Relaxed structures from a DFT study of Ge on Zr's site in ZrSiO4 (I41/amd)

They can include metastable forms and reference structures, such as a clean host or a free molecule. Learned potentials proposed many of the starting structures, and made any amorphous part.

A periodic cell (GeO168Si42Zr41), relaxed in r2SCAN with forces of up to 0.12 eV/Å left:
252
Lattice="-13.2452 0 5.988 -6.6226 -13.2452 0 3.3113 3.3113 14.9701" pbc="T T T"
O -4.723 -8.278 0.374
Si -3.31 -4.971 0.747
O -6.615 -12.684 1.163
O -6.618 -10.201 1.17
O -9.928 -12.806 1.824
O -3.317 -6.189 1.824
O -3.303 -3.752 1.822
Si -6.617 -11.468 2.24
Si -6.615 -5.097 2.238
Zr -3.303 -1.656 2.242
O -7.813 -8.283 2.692
O -5.433 -8.282 2.69
O -5.398 -1.689 2.662
O -1.208 -1.623 2.663
O -12.021 -11.593 3.319
O -7.836 -11.517 3.314
O -5.4 -11.514 3.315
O -7.832 -5.047 3.314
O -5.397 -5.045 3.313
Zr -9.927 -11.589 3.742
Zr -9.924 -4.968 3.744
Zr -3.302 -4.969 3.741
Si -6.616 -1.674 3.737
Si -6.623 -8.281 3.804
O -9.931 -9.495 4.178
O -9.931 -7.062 4.177
O -3.317 -7.063 4.173
O -9.925 -2.878 4.171
O -3.301 -2.875 4.163
O -3.305 -0.436 4.165
O -13.269 -9.494 4.82
O -13.268 -7.061 4.821
O -6.616 -2.891 4.81
O -6.617 -0.448 4.805
O 0.011 -0.422 4.811
O -6.622 -9.497 4.859
O -6.621 -7.063 4.857
Zr -13.244 -11.594 5.234
Zr -6.616 -11.59 5.248
Zr -13.242 -4.95 5.243
Zr -6.612 -4.969 5.245
Si -9.925 -1.654 5.239
Si -3.301 -1.656 5.238
Si -9.942 -8.278 5.255
O -17.774 -11.586 5.661
O -15.334 -11.587 5.664
O -11.151 -11.581 5.663
O -8.71 -11.591 5.663
O -11.147 -4.97 5.668
O -8.706 -4.964 5.665
O -4.518 -4.962 5.662
O -2.078 -4.969 5.66
O -15.477 -8.276 6.324
O -11.173 -8.275 6.314
O -8.724 -8.277 6.33
O -4.532 -8.281 6.323
O -8.705 -1.655 6.312
O -4.523 -1.657 6.307
O -2.079 -1.654 6.307
O -11.145 -1.643 6.312
Si -16.557 -11.586 6.735
Si -9.931 -11.586 6.736
Zr -13.285 -8.27 6.724
Si -9.926 -4.965 6.739
Si -3.296 -4.967 6.735
Zr -6.613 -1.656 6.737
Zr -13.236 -1.603 6.738
Zr -6.626 -8.278 6.774
O -13.256 -10.361 7.156
O -6.62 -10.376 7.175
O -13.25 -6.174 7.158
O -6.617 -6.182 7.17
O -13.234 -3.724 7.165
O -6.616 -3.745 7.16
O -6.617 0.443 7.156
O 0.009 0.431 7.166
O -16.566 -10.366 7.809
O -9.93 -10.367 7.809
O -9.926 -6.184 7.814
O -3.299 -6.189 7.804
O -9.926 -3.743 7.81
O -3.294 -3.746 7.804
O -9.929 0.442 7.811
O -3.306 0.437 7.803
Si -13.244 -11.581 8.23
Zr -16.575 -8.278 8.248
Zr -9.945 -8.276 8.239
Zr -3.303 -8.281 8.234
Si -13.236 -4.95 8.232
Si -6.615 -4.96 8.239
Zr -9.923 -1.652 8.233
Zr -3.3 -1.656 8.229
Si 0.006 1.647 8.242
O -14.476 -8.274 8.646
O -12.04 -8.273 8.648
O -12.019 -1.62 8.649
O -7.845 -8.275 8.67
O -5.404 -8.277 8.669
O -7.834 -1.655 8.657
O -5.396 -1.656 8.655
O -1.203 -1.661 8.656
O -14.464 -11.583 9.302
O -12.023 -11.582 9.302
O -14.456 -4.961 9.305
O -12.015 -4.96 9.307
O -7.833 -4.961 9.311
O -5.392 -4.962 9.302
O 1.227 1.648 9.312
O -1.215 1.65 9.312
Zr -16.553 -11.589 9.731
Si -13.254 -8.275 9.725
Si -6.625 -8.278 9.744
Zr -9.915 -4.966 9.736
Zr -3.293 -4.968 9.727
Si -6.614 -1.655 9.731
Si 0.015 -1.661 9.732
Si -13.235 -1.638 9.726
Zr -3.307 1.657 9.73
O -3.303 -7.072 10.142
O -3.299 -2.866 10.145
O -3.304 -0.43 10.133
O -16.564 -9.495 10.16
O -9.937 -9.496 10.157
O -9.933 -7.059 10.161
O -9.925 -2.873 10.154
O -9.927 -0.434 10.158
O -13.248 -9.494 10.799
O -6.625 -9.503 10.808
O -13.246 -7.056 10.798
O -6.624 -7.058 10.816
O -13.232 -2.864 10.793
O -6.616 -2.873 10.808
O -6.622 -0.432 10.798
O 0.018 -0.438 10.801
Si -16.557 -8.279 11.239
Si -9.927 -8.279 11.233
Si -3.304 -8.291 11.216
Zr -13.228 -4.964 11.225
Zr -6.581 -4.966 11.237
Si -9.92 -1.656 11.23
Si -3.301 -1.643 11.214
Zr -6.617 1.655 11.226
Zr 0.006 1.652 11.235
O -4.509 -4.974 11.61
O -2.085 -4.974 11.609
O -17.771 -11.599 11.654
O -15.332 -11.589 11.65
O -11.124 -4.969 11.662
O -8.677 -4.97 11.663
O -4.525 1.647 11.654
O -2.088 1.646 11.656
O 2.1 1.662 11.656
O -15.332 -8.281 12.303
O -11.145 -8.281 12.306
O -8.705 -8.281 12.304
O -4.53 -8.312 12.278
O -11.14 -1.662 12.303
O -8.7 -1.664 12.302
O -4.529 -1.615 12.274
O -2.074 -1.614 12.274
Zr -13.238 -8.279 12.725
Zr -6.608 -8.277 12.734
Si -9.897 -4.975 12.73
Si -3.298 -4.967 12.711
Zr -13.232 -1.658 12.726
Zr -6.603 -1.66 12.729
Zr 0 -1.661 12.728
Si -9.927 1.649 12.726
Si -3.306 1.637 12.732
O -13.219 -6.187 13.143
O -13.218 -3.75 13.142
O -6.62 0.433 13.147
O -13.235 -10.373 13.152
O -6.62 -10.371 13.154
O -6.516 -6.185 13.174
O -6.513 -3.752 13.172
O 0.013 0.433 13.152
O -3.3 -6.233 13.694
O -3.3 -3.685 13.669
O -16.553 -10.376 13.796
O -9.927 -10.388 13.806
O -9.887 -6.191 13.809
O -9.885 -3.759 13.81
O -9.923 0.429 13.798
O -3.305 0.421 13.81
Zr -9.922 -8.299 14.226
Zr -3.304 -8.213 14.187
Si -13.208 -4.969 14.22
Zr -9.917 -1.661 14.225
Zr -3.302 -1.72 14.185
Si -6.615 1.65 14.221
Si 0.008 1.653 14.224
Si -6.441 -4.968 14.252
O -14.452 -8.277 14.645
O -12.014 -8.278 14.648
O -7.83 -8.278 14.65
O -5.391 -8.273 14.648
O -12.009 -1.665 14.648
O -7.828 -1.663 14.649
O -5.39 -1.663 14.646
O -1.215 -1.663 14.644
O -14.434 -4.968 15.284
O -11.986 -4.971 15.289
O -7.689 -4.97 15.313
O -5.199 -4.967 15.348
O -7.834 1.65 15.296
O -5.395 1.639 15.295
O -1.212 1.641 15.298
O 1.227 1.666 15.298
Si -13.233 -8.28 15.721
Si -6.609 -8.276 15.72
Zr -9.891 -4.979 15.711
Si -6.606 -1.662 15.72
Zr -9.927 1.648 15.721
Zr -3.306 1.599 15.72
Ge -3.308 -4.974 16.003
O -16.549 -9.508 16.128
O -9.926 -9.525 16.147
O -9.914 -7.073 16.143
O -3.305 -3.053 16.137
O -9.91 -2.888 16.148
O -3.303 -0.567 16.134
O -9.923 -0.446 16.146
O -13.23 -9.504 16.787
O -13.229 -7.062 16.797
O -6.605 -7.058 16.797
O -13.227 -2.879 16.796
O -6.602 -2.881 16.796
O -6.613 -0.445 16.797
Si -9.927 -8.298 17.213
Zr -13.251 -4.97 17.218
Zr -6.604 -4.967 17.237
Si -9.925 -1.665 17.22
Zr -6.618 1.652 17.214
O -11.155 -4.972 17.638
O -8.712 -4.972 17.64
O -4.521 1.619 17.631
O -8.707 1.658 17.645
O -15.323 -8.312 18.266
O -11.148 -8.282 18.287
O -11.146 -1.662 18.291
O -8.706 -1.662 18.295
Zr -13.246 -8.276 18.715
Si -9.943 -4.967 18.711
Si -9.927 1.671 18.721
O -6.607 2.872 19.132
O -13.332 -6.186 19.157
O -13.335 -3.751 19.155
O -9.928 0.451 19.795
O -9.926 2.889 19.797
Si -13.414 -4.968 20.234
O -12.021 -1.659 20.636

A periodic cell (GeO168Si42Zr41, charge +2), relaxed in r2SCAN:
252
Lattice="-13.2452 0 5.988 -6.6226 -13.2452 0 3.3113 3.3113 14.9701" pbc="T T T"
Si -3.316 -4.99 0.757
O -6.625 -12.671 1.163
O -6.648 -10.161 1.167
O -9.941 -12.796 1.831
O -3.356 -6.204 1.849
O -3.307 -3.758 1.817
Si -6.631 -11.451 2.234
Si -6.641 -5.084 2.234
Zr -3.306 -1.651 2.238
O -5.45 -8.254 2.584
O -5.404 -1.676 2.666
O -1.213 -1.62 2.655
O -7.851 -8.272 2.771
O -12.031 -11.568 3.327
O -7.845 -11.494 3.313
O -5.41 -11.502 3.306
O -7.845 -5.036 3.318
O -5.412 -5.044 3.294
Zr -9.937 -11.591 3.748
Zr -3.315 -4.944 3.74
Si -6.621 -1.668 3.744
Si -6.573 -8.269 3.812
Zr -9.935 -4.96 3.751
O -9.959 -9.489 4.182
O -9.958 -7.06 4.182
O -3.306 -7.063 4.21
O -9.929 -2.876 4.172
O -3.31 -2.866 4.155
O -3.313 -0.43 4.161
O -13.315 -9.482 4.845
O -6.556 -9.49 4.846
O -13.32 -7.075 4.838
O -6.563 -7.05 4.849
O -6.616 -2.887 4.814
O -6.627 -0.441 4.809
O 0.008 -0.414 4.801
Zr -13.259 -11.601 5.242
Zr -6.623 -11.588 5.246
Zr -13.25 -4.953 5.243
Si -9.929 -1.652 5.241
Si -3.308 -1.649 5.234
Si -9.935 -8.274 5.258
Zr -6.621 -4.956 5.251
O -4.522 -4.956 5.649
O -17.794 -11.552 5.666
O -11.164 -11.576 5.67
O -8.72 -11.585 5.659
O -15.356 -11.548 5.668
O -11.158 -4.973 5.671
O -8.713 -4.969 5.664
O -2.08 -4.964 5.651
O -11.168 -8.273 6.32
O -8.709 -8.274 6.316
O -8.709 -1.651 6.315
O -4.528 -1.65 6.306
O -2.085 -1.65 6.299
O -11.151 -1.644 6.312
O -15.836 -8.262 6.372
O -4.521 -8.278 6.351
Si -16.577 -11.552 6.743
Si -9.938 -11.581 6.738
Zr -13.205 -8.274 6.721
Si -9.933 -4.966 6.74
Si -3.299 -4.967 6.721
Zr -6.616 -1.652 6.744
Zr -13.24 -1.621 6.743
Zr -6.608 -8.273 6.785
O -6.632 -10.366 7.169
O -13.27 -10.349 7.164
O -13.263 -6.19 7.158
O -6.612 -6.178 7.172
O -13.25 -3.734 7.157
O -6.614 -3.743 7.167
O 0.006 0.443 7.153
O -6.628 0.45 7.155
O -9.931 -10.36 7.809
O -16.621 -10.33 7.828
O -9.929 -6.188 7.812
O -3.304 -6.186 7.799
O -9.929 -3.743 7.807
O -3.303 -3.745 7.79
O -3.313 0.444 7.811
O -9.938 0.464 7.809
Si -13.253 -11.578 8.234
Si -13.247 -4.958 8.226
Si -6.613 -4.959 8.245
Zr -9.924 -1.649 8.227
Zr -3.3 -1.647 8.222
Si -0.001 1.655 8.236
Zr -9.915 -8.276 8.255
Zr -3.296 -8.292 8.252
Zr -16.487 -8.27 8.382
O -14.44 -8.276 8.629
O -12.017 -8.278 8.642
O -12.024 -1.619 8.639
O -1.207 -1.632 8.635
O -7.833 -8.257 8.673
O -5.399 -8.281 8.673
O -5.394 -1.664 8.656
O -7.832 -1.643 8.662
O -14.476 -11.575 9.303
O -12.031 -11.58 9.304
O -14.47 -4.972 9.295
O -12.024 -4.963 9.296
O -7.83 -4.962 9.316
O -5.392 -4.963 9.319
O -1.221 1.648 9.308
O 1.222 1.656 9.305
Zr -16.566 -11.608 9.734
Si -13.218 -8.278 9.729
Si -6.614 -8.27 9.75
Zr -9.92 -4.962 9.727
Zr -3.294 -4.964 9.676
Si -6.61 -1.656 9.733
Si -13.238 -1.633 9.717
Si 0.012 -1.639 9.707
Zr -3.311 1.651 9.733
O -9.924 -2.874 10.145
O -3.256 -2.877 10.127
O -9.93 -0.438 10.149
O -16.551 -9.489 10.196
O -9.924 -9.499 10.158
O -9.922 -7.059 10.159
O -3.345 -7.072 10.17
O -3.332 -0.442 10.164
O -13.244 -9.497 10.795
O -6.645 -9.499 10.804
O -13.241 -7.057 10.787
O -6.598 -7.051 10.824
O -13.239 -2.86 10.778
O -6.618 -2.873 10.814
O -6.59 -0.44 10.811
O 0.012 -0.43 10.796
Si -9.918 -8.279 11.232
Si -3.316 -8.324 11.213
Zr -13.228 -4.958 11.207
Zr -6.6 -4.958 11.243
Si -9.922 -1.66 11.223
Si -3.291 -1.676 11.215
Zr -6.62 1.651 11.229
Zr 0.004 1.665 11.225
Si -16.544 -8.278 11.285
O -2.064 -5.072 11.525
O -17.772 -11.604 11.645
O -15.332 -11.604 11.649
O -11.123 -4.966 11.646
O -8.676 -4.967 11.66
O -4.492 -4.82 11.668
O -2.088 1.643 11.657
O 2.095 1.649 11.651
O -4.527 1.653 11.66
O -4.547 -8.412 12.265
O -15.315 -8.279 12.326
O -11.139 -8.283 12.302
O -8.702 -8.277 12.307
O -4.483 -1.757 12.331
O -11.14 -1.659 12.294
O -8.7 -1.661 12.296
O -2.078 -1.636 12.298
Si -3.245 -5.157 12.614
Zr -13.225 -8.283 12.729
Zr -6.61 -8.285 12.736
Si -9.903 -4.97 12.719
Zr -6.617 -1.663 12.729
Zr -13.234 -1.645 12.708
Zr 0.019 -1.626 12.696
Si -9.929 1.644 12.721
Si -3.305 1.657 12.726
O -13.237 -10.38 13.149
O -13.21 -6.187 13.116
O -13.212 -3.74 13.115
O -6.633 -10.373 13.153
O -6.515 -6.184 13.174
O -6.546 -3.749 13.185
O -6.599 0.421 13.152
O 0.003 0.433 13.159
O -3.401 -6.379 13.573
O -2.796 -3.915 13.746
O -16.552 -10.379 13.786
O -9.923 -10.386 13.815
O -9.894 -6.186 13.8
O -9.891 -3.757 13.802
O -9.924 0.427 13.796
O -3.307 0.425 13.804
Zr -9.919 -8.288 14.222
Zr -3.323 -8.304 14.179
Si -13.207 -4.963 14.177
Si -6.482 -4.972 14.248
Zr -9.921 -1.659 14.216
Zr -3.291 -1.603 14.203
Si -6.61 1.645 14.222
Si 0 1.657 14.226
O -12.008 -8.286 14.639
O -7.819 -1.669 14.644
O -5.375 -1.683 14.649
O -12.01 -1.646 14.63
O -14.447 -8.272 14.652
O -7.837 -8.266 14.655
O -5.4 -8.282 14.651
O -1.941 -4.619 14.746
O -1.231 -1.694 14.657
O -14.433 -4.964 15.236
O -11.99 -4.969 15.257
O -7.711 -4.98 15.324
O -5.21 -4.941 15.318
O -7.83 1.641 15.295
O -5.388 1.635 15.295
O -1.221 1.64 15.301
O 1.221 1.67 15.298
Si -13.223 -8.29 15.717
Si -6.617 -8.267 15.725
Zr -9.903 -4.977 15.692
Si -6.603 -1.674 15.721
Zr -9.929 1.637 15.71
Zr -3.309 1.645 15.741
O -16.537 -9.519 16.106
O -9.924 -7.06 16.142
O -3.402 -3.041 16.122
O -9.915 -2.898 16.143
O -3.306 -0.553 16.124
O -9.918 -0.456 16.14
O -9.931 -9.508 16.156
Ge -3.542 -4.967 16.154
O -13.219 -9.512 16.785
O -13.212 -7.068 16.785
O -6.6 -7.037 16.795
O -13.236 -2.868 16.751
O -6.605 -2.898 16.795
O -6.608 -0.456 16.797
Zr -13.233 -4.967 17.126
Si -9.937 -8.278 17.219
Si -9.922 -1.674 17.212
Zr -6.625 1.647 17.212
Zr -6.694 -4.965 17.272
O -11.178 -4.985 17.624
O -8.71 1.642 17.641
O -4.524 1.625 17.634
O -8.746 -4.971 17.662
O -15.326 -8.362 18.252
O -11.157 -8.27 18.295
O -11.146 -1.665 18.282
O -8.712 -1.682 18.296
Zr -13.258 -8.288 18.707
Si -9.989 -4.971 18.717
Si -9.932 1.642 18.711
O -13.31 -3.719 19.045
O -13.419 -6.174 19.114
O -6.613 2.877 19.137
O -9.939 0.428 19.79
O -9.925 2.851 19.8
Si -13.499 -4.908 20.087
O -12.037 -1.685 20.633

A periodic cell (GeO168Si42Zr41, charge -2), relaxed in r2SCAN:
252
Lattice="-13.2452 0 5.988 -6.6226 -13.2452 0 3.3113 3.3113 14.9701" pbc="T T T"
O -4.416 -8.277 0.368
Si -3.307 -4.963 0.749
O -6.623 -10.486 1.129
O -6.622 -12.9 1.226
O -9.928 -12.816 1.817
O -3.292 -6.169 1.834
O -3.316 -3.74 1.819
Si -6.622 -11.635 2.245
Si -6.624 -4.923 2.245
Zr -3.311 -1.655 2.249
O -1.225 -1.685 2.68
O -5.396 -1.625 2.679
O -7.924 -8.278 2.832
O -5.318 -8.279 2.833
O -12.03 -11.602 3.317
O -7.839 -11.606 3.331
O -5.406 -4.95 3.331
O -7.841 -4.95 3.331
Zr -9.933 -11.581 3.741
Zr -9.935 -4.976 3.742
Zr -3.314 -4.974 3.742
Si -6.621 -1.643 3.743
Si -6.621 -8.279 3.763
O -9.974 -9.516 4.193
O -9.974 -7.041 4.194
O -3.267 -7.041 4.196
O -9.933 -2.877 4.165
O -3.315 -2.877 4.172
O -3.306 -0.435 4.171
O -13.209 -9.501 4.806
O -13.21 -7.052 4.807
O -6.621 -2.865 4.814
O -6.623 -0.43 4.824
O -0.002 -0.447 4.815
O -6.62 -9.501 4.856
O -6.621 -7.056 4.856
Zr -13.243 -11.583 5.239
Zr -6.623 -11.585 5.239
Si -9.939 -8.279 5.238
Zr -13.243 -4.97 5.236
Zr -6.625 -4.972 5.238
Si -9.932 -1.661 5.239
Si -3.311 -1.655 5.24
O -17.758 -11.609 5.653
O -15.326 -11.588 5.67
O -11.156 -11.604 5.669
O -8.713 -11.59 5.671
O -11.156 -4.952 5.67
O -8.715 -4.964 5.671
O -4.533 -4.964 5.671
O -2.088 -4.955 5.673
O -15.249 -8.279 6.259
O -11.145 -8.28 6.331
O -8.718 -8.279 6.313
O -4.52 -8.279 6.315
O -11.148 -1.67 6.314
O -8.713 -1.66 6.312
O -4.53 -1.654 6.314
O -2.092 -1.658 6.314
Si -16.552 -11.594 6.737
Si -9.935 -11.592 6.736
Zr -13.235 -8.279 6.743
Zr -6.622 -8.279 6.736
Si -9.936 -4.965 6.739
Si -3.312 -4.965 6.739
Zr -13.246 -1.667 6.729
Zr -6.624 -1.654 6.733
O -13.233 -10.375 7.162
O -6.623 -10.373 7.174
O -13.235 -6.189 7.164
O -6.629 -6.185 7.172
O -13.246 -3.756 7.159
O -6.629 -3.744 7.16
O -6.623 0.431 7.167
O 0 0.432 7.163
O -16.537 -10.389 7.822
O -9.934 -10.375 7.812
O -9.936 -6.184 7.812
O -3.312 -6.187 7.808
O -9.931 -3.749 7.815
O -3.315 -3.743 7.809
O -9.934 0.426 7.804
O -3.31 0.434 7.809
Si -13.244 -11.593 8.235
Zr -16.601 -8.279 8.215
Zr -9.937 -8.28 8.23
Zr -3.311 -8.28 8.233
Si -13.244 -4.97 8.234
Si -6.628 -4.962 8.234
Zr -9.938 -1.656 8.235
Zr -3.313 -1.655 8.239
Si 0 1.65 8.237
O -14.466 -8.282 8.65
O -12.021 -8.282 8.676
O -7.847 -8.279 8.658
O -5.404 -8.283 8.66
O -12.019 -1.686 8.67
O -7.845 -1.658 8.655
O -5.406 -1.653 8.657
O -1.218 -1.653 8.656
O -18.649 -11.608 9.318
O -14.459 -11.597 9.309
O -12.023 -11.59 9.307
O -14.46 -4.961 9.31
O -12.024 -4.969 9.306
O -7.846 -4.963 9.308
O -5.406 -4.961 9.297
O -1.221 1.646 9.308
O 1.22 1.652 9.308
Zr -16.557 -11.581 9.73
Si -13.258 -8.282 9.728
Si -6.627 -8.282 9.729
Zr -9.935 -4.966 9.736
Zr -3.312 -4.967 9.734
Si -13.246 -1.667 9.731
Si -6.627 -1.654 9.729
Si 0.002 -1.653 9.729
Zr -3.312 1.654 9.732
O -3.313 -0.431 10.142
O -16.512 -9.516 10.184
O -9.929 -9.501 10.156
O -9.932 -7.06 10.155
O -3.313 -7.069 10.152
O -9.929 -2.876 10.16
O -3.312 -2.864 10.153
O -9.93 -0.436 10.153
O -13.251 -9.501 10.805
O -6.637 -9.505 10.795
O -13.253 -7.062 10.804
O -6.626 -7.06 10.796
O -13.244 -2.881 10.811
O -6.627 -2.873 10.798
O -6.633 -0.432 10.796
O 0.012 -0.431 10.796
Si -16.544 -8.279 11.227
Si -9.932 -8.28 11.227
Si -3.311 -8.29 11.228
Zr -13.249 -4.969 11.225
Zr -6.618 -4.966 11.23
Si -9.931 -1.652 11.228
Si -3.312 -1.644 11.229
Zr -6.626 1.652 11.228
Zr 0 1.653 11.232
O -11.162 -4.969 11.645
O -4.533 -4.967 11.613
O -2.089 -4.966 11.611
O -17.776 -11.597 11.657
O -15.333 -11.603 11.658
O -8.726 -4.968 11.654
O -2.095 1.649 11.65
O -4.532 1.652 11.651
O 2.094 1.664 11.651
O -15.331 -8.279 12.315
O -11.157 -8.282 12.292
O -8.715 -8.277 12.299
O -4.55 -8.324 12.272
O -8.714 -1.652 12.302
O -11.154 -1.649 12.296
O -4.549 -1.612 12.274
O -2.075 -1.611 12.273
Zr -13.245 -8.28 12.724
Zr -6.615 -8.277 12.725
Si -9.947 -4.968 12.725
Si -3.31 -4.967 12.705
Zr -13.243 -1.655 12.72
Zr -6.615 -1.656 12.725
Zr -0.008 -1.658 12.725
Si -9.933 1.65 12.725
Si -3.313 1.645 12.728
O -13.246 -10.369 13.149
O -6.633 -10.374 13.145
O -13.243 -6.187 13.146
O -6.639 -6.184 13.136
O -13.241 -3.746 13.149
O -6.639 -3.748 13.135
O -6.631 0.441 13.147
O 0.009 0.439 13.146
O -3.311 -6.271 13.634
O -3.311 -3.665 13.636
O -16.555 -10.375 13.795
O -9.936 -10.364 13.784
O -9.967 -6.193 13.787
O -9.967 -3.741 13.785
O -9.936 0.433 13.8
O -3.313 0.436 13.805
Zr -9.934 -8.275 14.218
Zr -3.311 -8.233 14.24
Si -13.246 -4.967 14.219
Si -6.667 -4.966 14.221
Zr -9.934 -1.66 14.221
Zr -3.311 -1.7 14.239
Si -6.625 1.656 14.222
Si -0.001 1.656 14.221
O -14.463 -8.281 14.649
O -12.027 -8.28 14.641
O -7.852 -8.276 14.65
O -5.421 -8.297 14.632
O -12.027 -1.652 14.641
O -5.421 -1.636 14.633
O -1.202 -1.636 14.634
O -7.852 -1.656 14.651
O -7.932 -4.965 15.237
O -14.47 -4.967 15.279
O -12.035 -4.967 15.297
O -5.517 -4.965 15.336
O 1.217 1.646 15.293
O -7.846 1.656 15.293
O -5.408 1.665 15.294
O -1.219 1.665 15.293
Si -13.242 -8.28 15.719
Si -6.626 -8.281 15.718
Zr -9.944 -4.965 15.729
Ge -3.31 -4.964 15.718
Si -6.627 -1.65 15.719
Zr -9.933 1.656 15.719
Zr -3.312 1.666 15.711
O -16.556 -9.503 16.129
O -9.939 -9.489 16.138
O -9.946 -7.059 16.143
O -9.946 -2.866 16.141
O -3.311 -2.76 16.099
O -9.939 -0.431 16.145
O -3.312 -0.348 16.194
O -13.234 -9.501 16.787
O -13.242 -7.059 16.786
O -6.641 -7.075 16.802
O -13.244 -2.874 16.785
O -6.641 -2.856 16.803
O -6.621 -0.424 16.785
Si -9.939 -8.276 17.216
Zr -13.248 -4.967 17.217
Zr -6.575 -4.966 17.196
Si -9.938 -1.651 17.217
Zr -6.618 1.658 17.219
O -8.706 -4.964 17.623
O -8.714 1.662 17.639
O -4.534 1.684 17.649
O -11.147 -4.964 17.653
O -15.32 -8.322 18.261
O -11.155 -8.277 18.291
O -11.157 -1.656 18.289
O -8.718 -1.642 18.286
Zr -13.253 -8.278 18.715
Si -9.909 -4.964 18.708
Si -9.932 1.667 18.716
O -13.232 -6.186 19.125
O -13.232 -3.749 19.125
O -6.618 2.871 19.139
O -9.935 0.433 19.774
O -9.932 2.876 19.794
Si -13.201 -4.967 20.21
O -12.016 -1.659 20.639
